{"compound": "SrHf3As4", "space_group": "P6_3/mmc", "system": "neutral missing arsenic atom (next to 3 Hf and 3 Sr), supercell size: 48 atoms", "method": "r2SCAN meta-GGA", "density of electronic states g(E) within roughly 0.4 eV on either side of the Fermi level [states/eV per atom]": 0.354}
{"compound": "PtIn5", "space_group": "C2/m", "system": "thallium incorporated on the indium sublattice (site 3 of 4), substituted fraction x = 1/20", "method": "DFT (PBEsol)", "remark": "doubtful", "density of electronic states g(E) within roughly 0.4 eV on either side of the Fermi level [states/eV per atom]": 0.264}
{"compound": "BaCuGa2", "space_group": "Cmcm", "system": "(0 0 1) surface plane, film thickness 7.1 Å", "method": "HSE06 hybrid DFT", "computed electronic band gap [eV]": 0.00}
{"compound": "Ba2LaNbO6", "space_group": "C2/m", "system": "Sc substituting for Ba, 1 in 6", "method": "r2SCAN+D3(BJ)-ATM", "energy of substitution [eV]": 1.51}
{"compound": "ZnCN2", "space_group": "I-42d", "system": "Cd substituting for Zn, 1 in 12", "method": "r2SCAN+D4", "energy of substitution [eV]": 0.81}
{"compound": "MgAg2SiSSe3", "space_group": "Cm", "system": "chlorine incorporated on the selenium sublattice (site 1 of 2), substituted fraction x = 1/12", "method": "r2SCAN+D3(BJ)-ATM", "computed widest band gap in the vicinity of the Fermi level [eV]": 0.719, "computed energy gap between occupied and unoccupied states [eV]": 0.719}
{"compound": "Al2PAs", "space_group": "Pmn21", "system": "(100) surface, 7.9 Å film", "method": "PET-OMAD-S (machine-learned potential)", "specific surface energy [J m⁻²]": 0.81}
{"compound": "CsH2N", "system": "(110) surface slab, thickness ≈ 10 Å, indices referred to the ordered cell, Li substituted for the outermost H", "method": "HSE12", "computed electronic band gap [eV]": 0.84}
{"compound": "Sr2YCu3O6", "system": "(101) surface slab, thickness ≈ 11 Å, indices referred to the ordered cell, Au substituted for the outermost Cu", "method": "r2SCAN meta-GGA", "net magnetic moment μ [μB per atom]": 0.07}
{"compound": "Ti3Sn", "space_group": "Pm-3m", "system": "germanium incorporated on the tin sublattice, substituted fraction x = 1/8", "method": "r2SCAN meta-GGA", "density of electronic states g(E) within roughly 0.4 eV on either side of the Fermi level [states/eV per atom]": 1.312}
{"compound": "SnO2", "space_group": "Fd-3m", "system": "(0 0 1) surface plane, film thickness 4.5 Å", "method": "DFT-LDA", "VBM depth below vacuum [eV]": 6.54, "lab value": "SnO2 (rutile, P42/mnm): ionisation energy 8.5 eV"}
{"compound": "RuNiCu2Al4", "space_group": "Amm2", "system": "neutral missing ruthenium atom, supercell size: 32 atoms", "method": "AM05", "density of electronic states g(E) within roughly 0.4 eV on either side of the Fermi level [states/eV per atom]": 0.305}
{"compound": "Sc4C3", "space_group": "I-43d", "system": "Sr substituting for Sc, 1 in 16", "method": "optPBE-vdW", "energy of substitution [eV]": 3.34}
{"compound": "ordered ScTe0.5Se0.5", "space_group": "P-6m2", "system": "(11-20) surface plane, film thickness 3.9 Å", "method": "HISS", "density of electronic states g(E) within roughly 0.2 eV on either side of the Fermi level [states/eV per atom]": 0.584}
{"compound": "CuAg4Au3Al", "space_group": "Cm", "method": "DFT-LDA", "remark": "doubtful: it includes the strain energy of another functional's geometry", "E_f [eV atom⁻¹]": -0.09}
{"compound": "NaAcTe2", "space_group": "R-3m", "system": "(11-20) surface plane, film thickness 7.1 Å", "method": "N12-SX", "computed minimum vertical band gap [eV]": 1.845}
{"compound": "Pd5Sn2", "space_group": "C2/c", "system": "indium incorporated on the tin sublattice, substituted fraction x = 1/8", "method": "r2SCAN+SOC", "density of electronic states g(E) within roughly 0.4 eV on either side of the Fermi level [states/eV per atom]": 0.362}
{"compound": "zircon-type LuVO4", "space_group": "I41/amd", "system": "Zn substituting for V, 1 in 6", "method": "r2SCAN meta-GGA", "net μ_spin per cell [μ_B]": 3, "maximum local spin moment [μ_B]": 0.572}
{"compound": "NaLiCO3", "space_group": "P6_3/mmc", "method": "SevenNet-l3i5+D3(BJ) (machine-learned potential)", "remark": "doubtful: the cell and its end members may not have kept one structure", "ΔE_mix vs. P63/mmc Na2CO3 and P63/mmc Li2CO3 [meV atom⁻¹]": 80.52}
{"compound": "ordered Hf0.75Zr0.25S2", "space_group": "Cm", "method": "HSE06+D3(BJ)", "computed electronic band gap [eV]": 1.80}
{"compound": "Ba2Ir3AgSn4", "space_group": "C222", "system": "lead incorporated on the tin sublattice (site 1 of 3), substituted fraction x = 1/12", "method": "HSE06 hybrid DFT", "energy of substitution [eV]": 0.74}
{"compound": "Mg3ZnAl3Ge2", "space_group": "P31m", "system": "neutral magnesium self-interstitial, supercell size: 27 atoms", "method": "r2SCAN meta-GGA", "largest atomic shift in the host crystal [Å]": 2.572}
{"compound": "VWSn", "space_group": "I4/mmm", "system": "(110) surface, 8.9 Å film", "method": "HISS", "remark": "doubtful: it includes the strain energy of another functional's geometry", "specific surface energy [J m⁻²]": 1.46}
{"compound": "Ca2ZrPt3Ge4", "space_group": "P-4m2", "method": "DFT-LDA", "remark": "doubtful: it includes the strain energy of another functional's geometry", "E_f [eV atom⁻¹]": -0.81}